First-principles data

formula, space group, functional, result, experiment
IrSn2, Fm-3m, AM05, enthalpy of formation -0.29 eV atom⁻¹, -
BaMgF4, Cmc21, PBE+D3, cell length a 4.129 Å; b lattice parameter 14.689 Å; cell parameter along the c axis 5.866 Å, "a = 4.119, b = 14.463, c = 5.812 Å (10 K, synchrotron powder diffraction, on the paper's own axes)"
L21 Rh2MnSn, -, BEEF-vdW, site-resolved spin magnetic moment of Rh 0.00 μ_B; site-resolved spin magnetic moment of Mn 3.90 μ_B, -
elpasolite Cs2AgBiCl6, -, vdW-DF2, isotropic modulus of rigidity 8.73 GPa; Young's modulus (isotropic average) 23.4 GPa; ν (polycrystalline) 0.339; stiffness matrix element C11 39.8 GPa; stiffness matrix element C12 16.5 GPa; stiffness matrix element C13 16.5 GPa, "C11 = 42.8 GPa (single crystal, 293 K, Brillouin light scattering), C12 = 21.2 GPa (single crystal, 293 K, Brillouin light scattering)"